First-principles data

HfZrTiCN2 in Amm2 by PET-OMat-S (machine-learned potential) -> energy of formation -1.51 eV/atom
alpha-ThSi$_{2}$ by PBEsol -> volume 20.0 Å³/atom; vs experiment: volume 20.35 Å³/atom (diffraction)
InGaN$_{2}$ in Cm, no. 8 by GFN1-xTB (tight binding) -> energy of mixing from InN and GaN in the P63mc structure -76.05 meV/atom
Zn2STe in P3m1, (11-20) surface, 4.0 Å film by r²SCAN+D3(BJ) (remark: doubtful: it includes the strain energy of another functional's geometry) -> surface energy 0.34 J/m2
Cu2ZnSnS4 in I-4, Ge substituting for Sn, 1 in 4 by PBEsol (remark: doubtful: it includes the strain energy of another functional's geometry) -> substitution energy -0.09 eV
Ti2Ni2GeSi in Pmn21 by PET-OMat-S (machine-learned potential) -> volume 13.6 Å³/atom
wurtzite AlAs(11$\bar{2}$0) in P6$_{3}$mc, no. 186, t$_{film}$ = 16.0 Å by PBEsol -> surface energy 0.74 J/m2
rock-salt NbC(001) in Fm$\bar{3}$m, no. 225, t$_{film}$ = 4.4 Å by PET-OMAD-S (machine-learned potential) -> surface energy 1.60 J/m2; vs experiment: NbC (Fm-3m): mean surface energy 2.35 J/m²